BrHg2P (No. 160), (11-20) surface plane, 4.3 Å thin film
functional: PBE
E_vac − E_CBM: 3.87 eV

Ga3Al5As8 (gallium aluminum arsenide) (No. 8)
functional: TPSS
remark: doubtful: it includes the strain energy of another functional's geometry
ΔEf: -0.43 eV atom⁻¹

HfSn4S10 (C2/m), sheet, 1 layer
functional: optB88-vdW
remark: doubtful: the k-mesh, or the interpolation on it, may be too coarse
ionization potential (IP): 6.95 eV

HfZrO4 (Pmmn), (100) surface, 7.1 Å film
functional: PBE
E_vac − E_CBM: 2.25 eV

ZrTaC2 (zirconium tantalum carbide) (No. 25), neutral vacancy on the carbon sublattice (site 3 of 6), 24-atom host supercell, chemical potentials taken from the elemental phases
functional: PET-OMAD-S (machine-learned potential)
formation energy: 1.23 eV

vacancy-ordered double perovskite Br6K2Pt (No. 225), (111) surface plane, 12.2 Å thin film
functional: PW91
E_vac − E_CBM: 5.06 eV

PtPdTe2Se2 (Pm), sheet, 1 layer
functional: PBE+D3(BJ)
ΔEf: -0.11 eV atom⁻¹

GeSiTi2 (No. 187)
functional: optB88-vdW
remark: doubtful
near-Fermi-level density of states (DOS, window half-width ≈ 0.2 eV): 0.435 states/eV per atom

Sb2Se3 (No. 62), 2D sheet, 1-layer slab
functional: r2SCAN0
ionization potential (IP): 5.97 eV
experiment: Sb2Se3 (orthorhombic, Pbnm setting, Pnma): ionisation energy = 5.13 eV ((100) face, XPS valence band edge and secondary electron cut-off)

Co-Ag compound CoAg (No. 187), (11-20) surface plane, 5.4 Å thin film
functional: RPBE
remark: doubtful: it includes the strain energy of another functional's geometry
specific surface energy: 1.03 J/m2

rock-salt ScC (Fm-3m), (001) surface, 4.6 Å film
functional: PBEsol
specific surface energy: 1.52 J/m2

Sr-Cu-Ga compound SrCu2Ga (No. 166)
functional: PBEsol
average volume per atom: 20.5 Å^3/atom
experiment: volume = 20.96 Å³/atom (diffraction)

HfS2Se2Sn (No. 5), antimony at the tin position, sublattice concentration 1/5
functional: r2SCAN
total magnetization of the cell: 1 Bohr magnetons
largest on-site spin moment: 0.123 Bohr magnetons

In2Ga4AlP7 (indium gallium aluminum phosphide) (No. 44)
functional: PBEsol
unit-cell edge length a: 3.930 Å
b: 3.933 Å
cell length c: 39.07 Å

orthorhombic IrSi, (100) surface plane, 11.1 Å thin film
functional: rev-vdW-DF2
near-Fermi-level density of states (DOS, window half-width ≈ 0.2 eV): 0.612 states/eV per atom

PdNi3Si4 (palladium nickel silicide) (No. 11)
functional: PBE
unit-cell edge length a: 7.805 Å
b: 3.400 Å
cell length c: 7.846 Å
ρ: 6.322 g cm⁻³
⟨dNN⟩: 2.314 Å
angle β between the conventional lattice vectors a and c: 95.09 degrees